| crystal | symmetry | experiment | theory | remark | V/N [Å^3/atom] |
|---|---|---|---|---|---|
| NbS$_{2}$ | P$\bar{6}$m2 | - | vdW-DF-C09 | - | 18.5 |
| LaSeO3F | P21/m | - | SevenNet-0 (machine-learned potential) | - | 19.9 |
| Be6NiO8 | Fm-3m | - | SCAN | - | 6.6 |
| La$_{4}$Po$_{3}$Te | Pm$\bar{3}$m | - | rev-vdW-DF2 | - | 36.0 |
| Mo3WO6 | R3 | - | PBEsol | - | 10.4 |
| YNi$_{2}$Cu | R$\bar{3}$m | - | PBEsol | - | 15.6 |
| LaH$_{2}$Cl | R$\bar{3}$m | - | rVV10 | - | 17.5 |
| LaIr2Si2 | Fmmm | LaIr2Si2 (I4/mmm): volume 17.18 Å³/atom (diffraction) | PBEsol | doubtful: it relaxed to a cell whose proportions differ from the given one's by over 8% | 17.2 |
| CoPdPt$_{2}$Se$_{6}$ | R$\bar{3}$ | - | vdW-DF-C09 | - | 19.7 |
| Cd3Zn5O8 | Pm | - | AM05 | - | 13.3 |
| CsBr$_{2}$ | C2/m | - | CAM-B3LYP | - | 49.7 |
| MnRuBi$_{3}$P | Pm | - | r²SCAN | not the ground state | 23.5 |